* PdGa4Al (space group I4/mcm, no. 140): HSE06 hybrid DFT (remark: doubtful) mean density of states in a window of roughly ±0.4 eV centred on EF 0.210 states/eV per atom
* Ta3Nb4Rh, thin film exposing the (110) face, approx. thickness 9 Å, Mo instead of the outermost Nb: HISS WF 4.68 eV
* HfTi2Sb (space group Cmcm), (110) surface, 7.6 Å film: r²SCAN+D3(BJ)-ATM mean density of states in a window of roughly ±0.2 eV centred on EF 1.216 states/eV per atom
* CaAg2SnGe (space group Cmcm, no. 63): AM05 (remark: doubtful: it includes the strain energy of another functional's geometry) heat of formation -0.30 eV atom⁻¹
* ZrNb3Fe8 (space group R3m, no. 160), substitutional Mo on the Zr site, 1 in every 4 substituted: DFT (PBEsol) mean density of states in a window of roughly ±0.4 eV centred on EF 1.317 states/eV per atom, DOS spin polarization near EF -7.17 %, net magnetic moment of the simulation cell (spin only) 28.26 Bohr magnetons, highest spin moment of any atom 1.326 Bohr magnetons
* ZrIr (space group Cmcm, no. 63): DFT (PBEsol) atomic volume 17.9 Å^3/atom [experimental value: ZrIr (Pm-3m): volume 18.26 Å³/atom (diffraction)]
* Co2Pt2Ni3 (space group C2/m, no. 12): PET-OMat-S (machine-learned potential) atomic volume 12.3 Å^3/atom
* MgCd4S3Te2 (space group Cm): r2SCAN meta-GGA mh* (harmonic average over directions) 0.347 m₀